First-principles data

SnCdSeTe [P6_3mc], lattice fixed to that of SnZnSeTe
functional: rVV10
remark: without LO-TO splitting
ω_max(Γ): 195 cm⁻¹

TiSn [P6_3/mmc]
functional: DFT (r2SCAN)
remark: without LO-TO splitting
ω_max(Γ): 261 cm⁻¹

Ca5OSe4 [I-4m2], lattice fixed to that of Cd5OSe4
functional: DFT-PBEsol
remark: without LO-TO splitting
ω_max(Γ): 526 cm⁻¹

B5P4Sb [Imm2]
functional: DFT-PBEsol
remark: without LO-TO splitting
ω_max(Γ): 798 cm⁻¹

ZrZnPb2 [P4/mmm], at 1.5 gigapascals
functional: SevenNet-0 (machine-learned potential)
remark: without LO-TO splitting
ω_max(Γ): 107 cm⁻¹

Sr2RuBO6 [Fm-3m]
functional: DFT-PBEsol
remark: not the ground state; doubtful; without LO-TO splitting
ω_max(Γ): 740 cm⁻¹

BeCN2 [I-4m2], at 10 gigapascals
functional: DFT-PBEsol
remark: without LO-TO splitting
ω_max(Γ): 2229 cm⁻¹

Sc2GaP [Cmcm], biaxially strained by +1% in the (001) plane
functional: MACE-MPA-0 (machine-learned potential)
remark: without LO-TO splitting
ω_max(Γ): 343 cm⁻¹

Hf2TiS5Se [Cm]
functional: PET-OMAD-S+D3(BJ) (machine-learned potential)
remark: without LO-TO splitting
ω_max(Γ): 341 cm⁻¹

Mg5ZnS2Te4 [P3m1], biaxially strained by +1.2% in the (0001) plane
functional: DFT (r2SCAN)
remark: without LO-TO splitting
ω_max(Γ): 371 cm⁻¹

K6B2AsP3 [P1]
functional: DFT (r2SCAN)
remark: without LO-TO splitting
ω_max(Γ): 1127 cm⁻¹

ordered Ga0.6Al0.4P0.2As0.8 [R3m]
functional: DFT (r2SCAN)
remark: without LO-TO splitting
ω_max(Γ): 386 cm⁻¹

CsPb2F5 [I4/mmm], under uniaxial strain of -0.8% in the [100] direction
functional: DFT (r2SCAN)
remark: without LO-TO splitting
ω_max(Γ): 303 cm⁻¹

HfSnGe2O8 [Cmm2]
functional: DFT-PBEsol
remark: without LO-TO splitting
ω_max(Γ): 798 cm⁻¹

MgGeN2 [P3m1]
functional: AM05
remark: without LO-TO splitting
ω_max(Γ): 821 cm⁻¹

KBeP [P-6m2]
functional: PET-MAD-S 1.6+D3(BJ) (machine-learned potential)
remark: without LO-TO splitting
ω_max(Γ): 612 cm⁻¹

GeS2 [P3_121], (0001) biaxial strain, ε∥ = +1.5%, ε⊥ = 0
functional: DFT (r2SCAN)
remark: without LO-TO splitting
ω_max(Γ): 404 cm⁻¹

CdTe, +1.6% strain along [110], no Poisson relaxation
functional: DFT-PBEsol
remark: without LO-TO splitting
ω_max(Γ): 138 cm⁻¹
experiment: unstrained CdTe (F-43m): highest zone-centre phonon 141 cm⁻¹ (Raman scattering)

Mg3Cu2In [P4/mmm], biaxially strained by +1.5% in the (001) plane
functional: HSE12
remark: doubtful: this method may have relaxed the cell to another structure than the given one; without LO-TO splitting
ω_max(Γ): 263 cm⁻¹

Ir5Pt [Cmmm], biaxially strained by +2% in the (001) plane
functional: DFT-PBEsol
remark: without LO-TO splitting
ω_max(Γ): 195 cm⁻¹

ZrAuZn4 [P6/mmm], biaxially strained by +1.6% in the (11-20) plane
functional: PET-MAD-S 1.6 (machine-learned potential)
remark: without LO-TO splitting
ω_max(Γ): 231 cm⁻¹

CaO, biaxially strained by +1% in the (110) plane
functional: DFT (r2SCAN)
remark: without LO-TO splitting
ω_max(Γ): 288 cm⁻¹
experiment: unstrained CaO (Fm-3m): highest zone-centre phonon 295 cm⁻¹ (infrared dielectric response)

HfTi2Au2NiAl3 [Amm2]
functional: DFT-PBEsol
remark: without LO-TO splitting
ω_max(Γ): 370 cm⁻¹

ordered CdBeS1.5Se0.5 [R3m], under uniaxial strain of -0.5% in the [1-100] direction
functional: DFT (r2SCAN)
remark: without LO-TO splitting
ω_max(Γ): 614 cm⁻¹